Computed values

| Formula | Symmetry | Theory | Result | measured |
|---|---|---|---|---|
| 9R-RuBaO3 | - | PBEsol | net magnetization 0.00 μB per atom | RuBaO3 (3C cubic perovskite, Pm-3m): saturation moment per atom = 0.16 μB |
| monoclinic Na3GaH2P2O9 | No. 12 | r2SCAN | volume 11.3 Å³ per atom | - |
| Fe6GeSb3 | Cmcm | r2SCAN | calculated Eg 0.00 eV | - |
| Ba3Ge2Si2Se | Pnma | r2SCAN | net magnetization 0.00 μB per atom | - |